First-principles data

Compound & Symmetry & Case & Functional & Result & experimental value \\
\hline
Hf3 S4 Se2 & P$\bar{3}$m1 & - & SevenNet-0+D3(BJ) (machine-learned potential) & volume 22.2 Å³ per atom & - \\
CuPt-ordered InGaSb2 & R3m & at 2 GPa & PET-OMAD-S+D3(BJ) (machine-learned potential) & volume 29.3 Å³ per atom & - \\
ordered Al$_{2}$BiAs$_{0.5}$Sb$_{0.5}$ & P$\bar{4}$2m & - & PBEsol & volume 28.8 Å³ per atom & - \\
ordered MoTe$_{1.75}$S$_{0.25}$ & Cm & +1.5% biaxial strain in the (001) plane & rev-vdW-DF2 & lattice constant a 29.02 Å; lattice constant b 3.538 Å; lattice constant c 6.004 Å; density 7.221 g/cm³; mean distance to the nearest neighbour 2.651 Å; shortest distance from S to its first shell of neighbours 2.419 Å & - \\
Rb2PdC2 & P-3m1 & +1.5% biaxial strain in the (0001) plane & GW (G0W0 from LDA) & calculated band gap 2.34 eV & Rb2PdC2 (P-3m1): optical gap = 2.77 eV (at the absorption edge's inflection point, at an unstated temperature, by diffuse reflectance, on a powder) \\
ZnO & F-43m & - & PBE+D3(BJ) & Poisson's ratio (Hill average) 0.372; longitudinal speed of sound in a polycrystal 5.795 km/s; transverse speed of sound in a polycrystal 2.613 km/s; elastic Debye temperature 382.7 K & ZnO (P63mc): Poisson's ratio = 0.34, transverse speed of sound = 2868 m/s (ceramic, conventionally sintered, extrapolated to zero porosity, ultrasonic velocity); ZnO (wurtzite, P63mc): Debye temperature = 416 K (extrapolated to 0 K); ZnO (zincite, P63mc): longitudinal speed of sound = 6.4 km/s \\
In2Ga3Al3N8 & Pm & -3% biaxial strain in the (001) plane & PBEsol & hole mass (harmonic mean over directions) 0.587 m_e; energy relative to the unstrained cell 26.39 meV/atom; mean in-plane stress, positive in tension -12.15 GPa & - \\
Bi1 Fe1 Mo1 P1 & P3m1 & - & PBE & magnetic moment 0.34 μB per atom & - \\